DFT results

We ran DFT-PBE on LiCrP2S6 in P2/c and found that its ΔHf is -0.58 eV/atom. When LaNiSn in Pnma is calculated with DFT-r2SCAN, the total magnetic moment per atom is 0.00 μB/atom. When zircon-type thorium silicate is calculated with DFT-PBE, the ΔHf is -3.34 eV/atom. Experimentally, it has a formation enthalpy of -2144 kJ/mol, or -3.703 eV/atom (powder, 298 K, oxide melt solution calorimetry). We ran DFT-PBE on LiBaAs in P63/mmc and found that its atomic volume is 27.5 Å³ per atom. When SrMg2Bi2 in P-3m1 is calculated with HSEsol, the calculated bandgap energy is 1.14 eV. When tantalum oxide dichloride in C2/m is calculated with r2SCAN+rVV10, the ΔHf is -2.16 eV/atom. Experiment gives TaOCl2 (phase not stated) a formation enthalpy of -188 kcal/mol (298 K). We ran DFT-PBE on Ta5MoB4 in P4/m and found that its total magnetic moment per atom is 0.00 μB/atom. When Pu3Rh9Pb2B4 in P6/mmm is calculated with DFT-PBE, the ΔHf is -0.49 eV/atom. When MgCr2O2Cl4 in P21/c is calculated with r2SCAN+rVV10 (remark: the magnetic order is undecided), the highest magnetic moment on any atom is 2.42 Bohr magnetons and the Js is 0.42 T. We ran a learned potential, on a structure that the potential relaxed and DFT didn't on SrNiF6 in Ia-3 and found that its V_MLIP (MLIP-relaxed geometry, not DFT-relaxed) is 12.72 Å³ per atom, its ΔEf with both energy and relaxation from an ML potential instead of DFT is -2.527 eV/atom and its ΔE_MLIP vs. competing phases (MLIP-relaxed, not DFT-relaxed) is 56 meV per atom. Experiment gives SrNiF6 (R-3m) a volume of 12.02 Å³/atom (diffraction). We ran r2SCAN+U, with Eu²⁺ and U = 5 eV on KLaEuF6 in P-6 and found that its lowest empty 4f level in r2SCAN+U is 15.5 eV and its highest filled 4f level in r2SCAN+U is 4.4 eV. When NiTeO4 in P-421m is calculated with r2SCAN+U, the total magnetic moment per atom is 0.00 μB/atom. When Cs2HfTe3 in Cmcm is calculated with DFT-HSE06, the calculated Eg^dir is 1.68 eV. When Mg2Ni4PtO8 in I4/mmm is calculated with r2SCAN+U, the atomic volume is 10.0 Å³ per atom. We ran DFT-r2SCAN on Pt5AlSb in P4/mmm and found that its ρ is 16.30 g/cm^3, its formation energy with respect to competing phases is 114 meV per atom, its cohesive energy is 5.39 eV/atom and its Fermi-level density of states is 0.16 per eV per atom. We ran DFT-HSE06 on CsCu3O2 in P-3m1 and found that its calculated Eg^dir is 2.94 eV. When LaPtSi2 in Immm is calculated with DFT-r2SCAN, the ρ is 8.26 g/cm^3, the formation energy with respect to competing phases is 91 meV per atom, the cohesive energy is 5.75 eV/atom and the Fermi-level density of states is 0.28 per eV per atom. When Ag2HgCl4 in P21/m is calculated with DFT-r2SCAN, the calculated bandgap energy is 1.66 eV. We ran DFT-r2SCAN on MgV8O9 in Pmmn and found that its ρ is 5.46 g/cm^3 and its cohesive energy is 5.89 eV/atom. We ran DFT-r2SCAN on RbCd3RhO5 in P2/m and found that its atomic volume is 13.4 Å³ per atom. We ran DFT-r2SCAN on strontium azide in I41/amd and found that its ρ is 2.60 g/cm^3 and its cohesive energy is 4.48 eV/atom. When Sr(N3)2 (Fddd) is measured, the density is 2.73 g/cm³. We ran DFT-HSE06 on CuIn2AsTe2 in I-4m2 and found that its atomic volume is 29.9 Å³ per atom. We ran r2SCAN+rVV10 on NaTi2VO6 in P21/m and found that its highest magnetic moment on any atom is 1.41 Bohr magnetons, its Js is 0.00 T and its magnetic energy difference ΔE = E_other − EFM (lowest-energy other order) is -3.5 meV per magnetic atom. When K3Mo2Cl12 in P2 is calculated with r2SCAN+U+rVV10, the ρ is 2.65 g/cm^3 and the formation energy with respect to competing phases is 24 meV per atom. We ran DFT-r2SCAN on Cu3Zr2F17 in R-3m and found that its ΔHf is -2.69 eV/atom. We ran DFT-r2SCAN on Ac2NiHfO6 in P21/c and found that its bulk modulus is 152 GPa. When FeSbO3 in C2/c is calculated with DFT-r2SCAN, the atomic volume is 15.2 Å³ per atom. When LuScBe2Ga2 in P3m1 is calculated with DFT-r2SCAN, the bulk modulus is 94 GPa. We ran DFT-PBE on Li5GaS4 in P21/m and found that its calculated bandgap energy is 2.85 eV. We ran DFT-r2SCAN on AuVS2 in P63/mmc (nonmagnetic calculation) and found that its ΔHf is -0.83 eV/atom. We ran DFT-PBE on V3CrSiB4 in Pmmn (nonmagnetic calculation) and found that its atomic volume is 9.2 Å³ per atom. When KCo2O3 in Cc is calculated with r2SCAN+U+rVV10, the calculated bandgap energy is 1.11 eV.